compound & space group & system & functional & remark & result & measured \\
\hline
HgInAsSe & R3m & - & MN15 & - & computed minimum direct energy gap 1.000 eV & - \\
tetragonal Hg$_2$CdSTe$_2$ & I-4m2 & - & HSE & - & computed minimum direct energy gap 0.531 eV & - \\
orthorhombic SbNO & I2$_1$2$_1$2$_1$ & - & GGA-PBEsol & - & computed minimum direct energy gap 1.392 eV & - \\
orthorhombic C$_4$H$_{10}$NO$_5$Re & Pca2$_1$ & - & HSE06+D3 & - & computed minimum direct energy gap 5.321 eV & - \\
orthorhombic Ba$_2$SrTi$_3$O$_9$ & Amm2 & -4.5% equibiaxial strain in (010), other strain components zero & GGA-PBEsol & - & computed minimum direct energy gap 1.823 eV & - \\
triclinic C$_{15}$Bi$_2$O$_{15}$W$_3$ & P-1 & at a pressure of 2 GPa & vdW-DF3-opt2 & doubtful: the cell isn't fully relaxed & computed minimum direct energy gap 1.945 eV & - \\
rhombohedral ZnSc$_2$SnO$_6$ & R3 & fixed ZnIn$_2$SnO$_6$ cell & DD-r2SCANH & - & computed minimum direct energy gap 5.453 eV; median energy of optical transitions 10.35 eV & - \\
tetragonal ordered Mg$_{0.4}$Zn$_{0.6}$S & I-4m2 & - & HSE & - & computed minimum direct energy gap 3.682 eV & - \\
monoclinic ordered Bi$_2$S$_{0.5}$Se$_{2.5}$ & C2/m & - & r2SCAN+D3(BJ) & - & computed minimum direct energy gap 0.535 eV & - \\
HfSe2 & R-3m & - & HSE12s & - & computed minimum direct energy gap 2.248 eV & HfSe2 (1T, P-3m1): smallest direct gap 2.02 eV (reflectivity) \\
BiS2 & C2/m & -0.8% uniaxial strain along [001] & HSE06+D3(BJ) & - & computed minimum direct energy gap 1.916 eV & - \\
trigonal Al$_5$InP$_2$As$_4$ & P3m1 & uniaxially strained by +2% along [1-100], zero transverse strain & DD-r2SCANH & - & computed minimum direct energy gap 2.109 eV & - \\